Calculated properties

AlCl3, two-dimensional (2D) nanosheet, +3% biaxial strain in its plane
functional: PBE
average nearest-neighbor distance: 2.370 Å
out-of-plane distance between the outermost atoms: 2.659 Å
minimum first-shell coordination distance d_min of Cl: 2.370 Å
maximum distance from Cl to its first-shell neighbors: 2.370 Å

NbW3Se8 (P-6m2), on the lattice of NbW3S8
functional: LDA
density of states N(E) averaged over approximately E_F ± 0.4 eV: 0.234 states/eV per atom

TaNSe (C2/m)
functional: r²SCAN
ΔH_f: -0.86 eV atom⁻¹

Zn4Te2SSe (Amm2), at 6 GPa
functional: PBEsol
maximum distance from Te to its first-shell neighbors: 2.542 Å
relative volume change: -8.003 %

HfSnSe4 (P-3m1)
functional: PBE+D3(BJ)
G_Hill: 22.14 GPa
VRH Young's modulus: 54.79 GPa
elastic stiffness c11: 112.4 GPa
elastic stiffness c12: 25.78 GPa
elastic stiffness c13: 11.16 GPa

CSiO4 (P321)
functional: LDA
remark: without LO-TO splitting
highest-frequency Γ mode without LO–TO splitting: 1396 cm⁻¹

Si2O3H2 (R-3), +2.4% uniaxial strain along [0001]
functional: PET-OMAD-S+D3(BJ) (machine-learned potential)
total energy per atom referenced to zero strain: 0.336 meV per atom
applied uniaxial stress (σ > 0 for tension): 0.395 GPa

Ta2O5 (Pmmn), -2.25% uniaxial strain along [010]
functional: r²SCAN
V/N: 13.7 Å³/atom
observed: unstrained Ta2O5 (Pmmm): volume = 12.73 Å³/atom (diffraction)